{"compound": "NaNCO", "space_group": "R3m", "system": "+2.4% biaxial strain in the (0001) plane", "method": "PBEsol", "volume [Å³/atom]": 14.8, "lab value": "unstrained NaNCO (R3m): volume = 13.93 Å³/atom (diffraction)"}
{"compound": "thortveitite-type lutetium pyrosilicate", "method": "PBEsol", "volume [Å³/atom]": 12.6, "lab value": "volume = 12.51 Å³/atom (293 K, diffraction)"}
{"compound": "CaNi2Si2", "space_group": "I4/mmm, No. 139", "method": "PBEsol", "volume [Å³/atom]": 14.9}
{"compound": "Cd2SSe", "space_group": "P-4m2", "method": "PET-MAD-S 1.6 (machine-learned potential)", "volume [Å³/atom]": 27.0}
{"compound": "ordered Cd0.5Zn0.5S", "space_group": "P-4m2, No. 115", "method": "Stillinger-Weber (force field)", "volume [Å³/atom]": 22.2}
{"compound": "alpha-tin", "system": "(110) plane strained biaxially by +1.5%", "method": "GFN1-xTB (tight binding)", "volume [Å³/atom]": 35.0, "lab value": "unstrained Sn (Fd-3m): volume = 34.19 Å³/atom (diffraction)"}
{"compound": "CaSnN2", "space_group": "R-3m, No. 166", "method": "AM05", "volume [Å³/atom]": 19.0}
{"compound": "B1 zirconium nitride", "method": "PBEsol", "volume [Å³/atom]": 11.8, "lab value": "volume = 11.99 Å³/atom (diffraction)"}
{"compound": "ordered Cd0.5Zn0.5S0.5Se0.5", "space_group": "R3m, No. 160", "method": "PET-OMAD-S (machine-learned potential)", "volume [Å³/atom]": 23.5}
{"compound": "ordered Ge0.25Si0.75", "space_group": "Fmm2, No. 42", "method": "PET-OMAD-S (machine-learned potential)", "volume [Å³/atom]": 21.8}
{"compound": "Zr2N2S", "space_group": "P-3m1, No. 164", "system": "(0001) plane strained biaxially by +2%", "method": "PBE", "volume [Å³/atom]": 15.1, "lab value": "unstrained Zr2N2S (P-3m1): volume = 14.43 Å³/atom (diffraction)"}
{"compound": "CuAu-ordered Ga0.5Al0.5N", "space_group": "P-4m2, No. 115", "method": "PBEsol", "volume [Å³/atom]": 10.9}
{"compound": "Ru2RhAg", "space_group": "P3m1, No. 156", "method": "PBE", "volume [Å³/atom]": 14.8}
{"compound": "HfSiC2", "space_group": "P-4m2, No. 115", "system": "(001) plane strained biaxially by +1%", "method": "PBE", "volume [Å³/atom]": 13.4}
{"compound": "ordered Rb0.5K0.5F", "space_group": "P4/mmm, No. 123", "method": "PBEsol", "volume [Å³/atom]": 20.4}
{"compound": "hexagonal silver oxide", "space_group": "P-3m1, No. 164", "method": "r2SCAN", "volume [Å³/atom]": 14.2, "lab value": "Ag2O (Pn-3m): volume = 17.50 Å³/atom (diffraction)"}
{"compound": "indium phosphide", "system": "external pressure of 1 GPa", "method": "PBEsol", "volume [Å³/atom]": 25.0, "lab value": "InP (F-43m) at ambient pressure: volume = 25.41 Å³/atom (diffraction)"}
{"compound": "Ta2CuAl5", "space_group": "P4/mmm, No. 123", "method": "r2SCAN+D3(BJ)", "volume [Å³/atom]": 15.2}
{"compound": "C15 CaPd2", "space_group": "Fd-3m", "method": "PBEsol", "volume [Å³/atom]": 18.3}
{"compound": "Ag", "space_group": "Fm-3m", "system": "-1.5% biaxial strain in the (001) plane", "method": "SCC-DFTB (tight binding)", "remark": "doubtful: the k-mesh, or the interpolation on it, may be too coarse", "volume [Å³/atom]": 19.2, "lab value": "unstrained Ag (Fm-3m): volume = 17.05 Å³/atom (293 K, diffraction)"}
{"compound": "CaF2-type PtGa2", "method": "PET-OMat-S (machine-learned potential)", "volume [Å³/atom]": 18.2, "lab value": "volume = 17.21 Å³/atom (diffraction)"}
{"compound": "fcc zirconium", "method": "MEAM (force field)", "volume [Å³/atom]": 23.3, "lab value": "Zr (Im-3m): volume = 23.72 Å³/atom (diffraction)"}
{"compound": "wurtzite ZnS", "space_group": "P63mc", "system": "started as wurtzite", "method": "PW91", "volume [Å³/atom]": 20.5, "lab value": "volume = 19.81 Å³/atom (diffraction)"}
{"compound": "C54 titanium disilicide", "system": "external pressure of 4 GPa", "method": "PET-OMAD-S (machine-learned potential)", "volume [Å³/atom]": 13.4, "lab value": "TiSi2 (Fddd) at ambient pressure: volume = 14.14 Å³/atom (diffraction)"}